Calculated properties

With PET-OMat-S (machine-learned potential), we obtain for Zn2HfTiN4 (P2/m, no. 10) a volume of 10.7 A^3/atom. With DFT-PBEsol, we obtain for ordered Sn0.25Si0.25Ge0.5 (P3m1, no. 156) (1.5 GPa) a volume of 24.2 A^3/atom. Calculations on Ru2Ga2Ge (P-3m1, no. 164) with DFT-HSE06 yield a volume of 15.4 A^3/atom. With PET-MAD-S 1.6 (machine-learned potential), we obtain for Al2AsSb (P3m1) a volume of 26.2 A^3/atom. Calculations on V2NbSb (Ama2, no. 40) with SevenNet-0 (machine-learned potential) yield a volume of 16.5 A^3/atom. Calculations on Sc2CaSnO6 (R3, no. 146) with DFT-r2SCAN yield a volume of 12.4 A^3/atom. With DFT-HSE06, we obtain for SrRu2GaAs (I4mm, no. 107) a volume of 19.3 A^3/atom. Calculations on Pt2B (P6_3/mmc, no. 194) with PET-OMat-S (machine-learned potential) yield a volume of 13.0 A^3/atom. Calculations on CuIn3N2S2 (P-4m2, no. 115) with HISS yield a volume of 17.9 A^3/atom. With LAK, we obtain for Lu3TlC (Pm-3m, no. 221) a volume of 22.4 A^3/atom. With PET-MAD-S 1.6 (machine-learned potential), we obtain for Lu3GaC2F4 (Cm, no. 8) a volume of 14.4 A^3/atom. With DFT-HSE06, we obtain for PbZnSn2Sb4 (I-4, no. 82) (4.5 GPa) a volume of 32.9 A^3/atom. With DFT-PBEsol, we obtain for ordered Sn0.5Si0.5 (F-43m, no. 216) a volume of 27.0 A^3/atom. Experiment gives BP (F-43m) a volume of 11.77 Å³/atom (diffraction). With r2SCAN+D3(BJ), we obtain for boron monophosphide (R-3m, no. 166) a volume of 11.5 A^3/atom. Calculations on PdIn2 (Fm-3m, no. 225) with DFT-HSE06 yield a volume of 21.9 A^3/atom. With SevenNet-0+D3(BJ) (machine-learned potential), we obtain for LiAg3TiSe2S2 (Cmm2, no. 35) a volume of 23.3 A^3/atom. Calculations on KAgCl2 (C2/m) with DFT-PBEsol yield a volume of 36.8 A^3/atom. Calculations on PdCuGa2 (Fm-3m, no. 225) with SevenNet-0 (machine-learned potential) yield a volume of 14.5 A^3/atom. As measured, K2O (Fm-3m) has a volume of 22.22 Å³/atom (diffraction). With MS-B86bl, we obtain for potassium monoxide (Pnma, no. 62) a volume of 22.3 A^3/atom. With DFT-PBEsol, we obtain for V5Mo2 (R-3m, no. 166) a volume of 13.6 A^3/atom. With MS-PBEl, we obtain for Si2ZrTiO8 (Cmm2) a volume of 9.8 A^3/atom. Calculations on ordered Rb0.5K0.5O (C2/c, no. 15) (uniaxially strained by +0.75% along [001]) with DFT-PBEsol yield a volume of 20.1 A^3/atom. Calculations on TiCu3S4 (P-43m, no. 215) with optB88-vdW yield a volume of 20.5 A^3/atom. As measured, ScCo3B2 (P6/mmm) has a volume of 10.27 Å³/atom (diffraction). With r2SCAN+rVV10, we obtain for ScCo3B2 (P6/mmm, no. 191) a volume of 10.0 A^3/atom.